Calculated properties

Compound & Space group & System & experiment & Functional & Remark & Result \\
\hline
Hg5SeTe4 & Imm2 & - & - & TPSS & - & calculated band gap 0.00 eV \\
ordered Sn0.5Si0.5O2 & C2/m, No. 12 & - & - & r2SCAN & - & electron effective mass m* 0.55 mₑ \\
α-silicon nitride & - & - & optical gap = 5.6 eV (powder, diffuse reflectance edge) & HSE06@PBE & - & calculated band gap 6.13 eV \\
GeSc2S2Te2 & R3m, No. 160 & - & - & rev-vdW-DF2 & - & N(E) within ~0.2 eV of EF 0.846 states/eV per atom \\
niobium phosphide & I41md, No. 109 & -1.5% axial strain in the [001] direction & - & optB88-vdW & - & lowest optical-branch frequency at the BZ center (negative for an imaginary mode) 165.5 cm^-1 \\
KAg2Cl3 & Immm, No. 71 & - & - & r2SCAN & - & electron effective mass m* 0.35 mₑ \\
PdPt3Ge2Si2 & Pm & -2.4% biaxial strain in the (001) plane & - & PBE & - & d_max from Si to its first coordination shell 2.898 Å; perpendicular strain ε⊥ along the (001) normal 2.689 % \\
PbSe2O5 & P21/c & -0.5% uniaxial strain along [010] & - & r2SCAN & - & calculated band gap 3.59 eV \\
Sc4InB2N7 & Cm, No. 8 & under biaxial strain of +1% in the (001) plane, other dimensions fixed & - & SevenNet-0 (machine-learned potential) & - & energy difference ΔE with respect to the unstrained lattice 2.252 meV/atom; mean biaxial stress (tension positive) 2.944 GPa \\
ZrMoN2 & P-6m2, No. 187 & (0001)-plane biaxial strain: +0.5% & - & PBEsol & - & N(E) within ~0.2 eV of EF 0.544 states/eV per atom; mean magnitude of the group velocity on the Fermi surface 2.748 10⁵ m/s; energy difference ΔE with respect to the unstrained lattice 0.799 meV/atom; mean biaxial stress (tension positive) 2.220 GPa \\
WRu3O8 & C2/m, No. 12 & (010)-plane biaxial strain: -3% & - & PBEsol & - & mean atomic volume 10.6 A^3/atom \\
Co3NiSi8 & Cmmm, No. 65 & (001)-plane biaxial strain: -1.5% & - & PBEsol & - & d_max from Co to its first coordination shell 2.298 Å; perpendicular strain ε⊥ along the (001) normal 1.335 % \\
sinoite (disilicon dinitride oxide) & - & (100)-plane biaxial strain: +1% & Si2N2O (Cmc21): a = 8.872, b = 5.492, c = 4.849 Å (diffraction, on the paper's own axes); unstrained Si2N2O (Cmc21): density = 2.8 g/cm³ (theoretical (fully dense) density) & PBEsol & - & a 8.892 Å; b-axis length 5.576 Å; c 4.916 Å; ρ 2.730 g/cc; mean nearest-neighbor separation 1.673 Å; shortest Si nearest-neighbour distance 1.632 Å \\
PbZnSSe & R3m, No. 160 & lattice parameters set to PbCdSSe values & - & PET-OMat-S (machine-learned potential) & - & lowest optical-branch frequency at the BZ center (negative for an imaginary mode) 31.91 cm^-1 \\
FeMnB2 & I-4m2 & - & - & MACE-MPA-0 (machine-learned potential) & - & formation energy -0.46 eV/atom \\
PtTe2 & P-3m1 & - & - & PBE+D3(BJ) & - & N(E) within ~0.2 eV of EF 0.417 states/eV per atom \\
anatase titania & - & (100)-plane biaxial strain: -3% & unstrained TiO2 (anatase, I41/amd): hole mass = 0.8 m_e & PBE & - & hole effective mass (harmonic mean over directions) 1.417 mₑ; energy difference ΔE with respect to the unstrained lattice 19.93 meV/atom; mean biaxial stress (tension positive) -9.999 GPa \\
InBP2 & P-4m2, No. 115 & - & - & PET-OMat-S (machine-learned potential) & - & formation energy 0.05 eV/atom \\
Ca2LaRuO6 & R-3, No. 148 & - & - & PBE & - & mean atomic volume 14.3 A^3/atom \\
TaNb2N3 & C2/m & at 5 GPa & - & r2SCAN & - & d_max from Ta to its first coordination shell 2.189 Å; volume change -1.598 % \\
Ta3NbC4 & Cmmm & -3% uniaxial strain along [010] & - & MACE-MPA-0 (machine-learned potential) & - & mean atomic volume 11.1 A^3/atom \\
In2Al5As7 & I-4m2 & -1.5% biaxial strain in the (110) plane & - & PBEsol & - & electron effective mass m* 0.15 mₑ \\
Li4MgGeO4 & C2/m & - & - & MACE-MPA-0 (machine-learned potential) & - & mean atomic volume 9.9 A^3/atom \\
CaLi2 & I4/mmm, No. 139 & - & - & PET-OMat-S (machine-learned potential) & without LO-TO splitting & ω_max(Γ) 307 cm^-1 \\